DFT results

formula	space group	system	theory	remark	result	experiment
MnSn2	I4/mcm	-	PET-OMat-S (machine-learned potential)	-	volume 19.3 Å³ per atom	volume 19.94 Å³/atom (157 K, diffraction)
SnSi₂O₆	C2, No. 5	pressure: 1.5 GPa	PET-OMat-S (machine-learned potential)	-	volume 14.2 Å³ per atom	-
thorium(IV) oxide	Fm3̄m, No. 225	-	LAK	-	volume 15.1 Å³ per atom	volume 14.63 Å³/atom (diffraction)
Mo2Co2NiSi4	P3m1	-1.5% biaxial strain in the (0001) plane	LAK	-	density of states within about 0.2 eV of the Fermi level 0.413 states/eV per atom	-
Cd₂SSe	P3m1, No. 156	[0001] axis strained uniaxially by +1.5%	Stillinger-Weber (force field)	-	volume 26.5 Å³ per atom	-
TiRu₃O₈	Immm, No. 71	-	PET-OMat-S (machine-learned potential)	-	volume 10.7 Å³ per atom	-
Sb₂GaP₃	P3m1, No. 156	-	HSE06@PBE	-	calculated smallest direct gap 1.202 eV	-
SnZnTe₂	R3̄m, No. 166	-	RPBE	doubtful: it includes the strain energy of another functional's geometry	energy of formation -0.20 eV per atom	-
LaYTi₂O₆	P4/mmm, No. 123	same cell size and shape as LaYAl₂O₆	RPBE	-	calculated band gap 0.00 eV	-
V₂WMoS₈	P6̄m2, No. 187	biaxially strained by +0.75% in the (0001) plane	rev-vdW-DF2	-	density of states within about 0.4 eV of the Fermi level 0.315 states/eV per atom; spin polarisation near the Fermi level -17.86 %; largest spin moment on one atom 0.671 μB; energy relative to the unstrained cell 1.391 meV/atom; mean in-plane stress, positive in tension 1.845 GPa	-
In₂AlP₂As	P3m1, No. 156	pressure: 2 GPa	HSE06@PBE	-	calculated band gap 1.71 eV	-
LaInPb	I4₁md, No. 109	-	PET-OMat-S (machine-learned potential)	-	volume 32.4 Å³ per atom	-